LiNbIrIn (F$\bar{4}$3m)
functional: vdW-DF-C09
bulk elastic modulus: 177 GPa

SnSe (tin selenide) (P6$_3$/mmc)
functional: r2SCAN+rVV10
bulk elastic modulus: 50 GPa
experiment: SnSe (Pnma): bulk modulus = 31 GPa (isothermal)

SrNiSn$_2$Ge (I4mm)
functional: r²SCAN
bulk elastic modulus: 70 GPa

Cd$_4$Zn$_2$S$_3$Te$_3$ (P3m1)
functional: Stillinger-Weber (force field)
bulk elastic modulus: 57 GPa

Ni7Pt2 (P-31m)
functional: EAM (force field)
bulk elastic modulus: 194 GPa

Mg2Cu5O7 (Imm2)
functional: PET-OMat-S (machine-learned potential)
remark: doubtful: it relaxed to a cell whose proportions differ from the given one's by over 8%
bulk elastic modulus: 128 GPa

Sn2GeSiO8 (I-4)
functional: SevenNet-0 (machine-learned potential)
bulk elastic modulus: 180 GPa

Hf$_3$ZrFe$_8$ (R3m)
functional: PET-OMat-S (machine-learned potential)
bulk elastic modulus: 114 GPa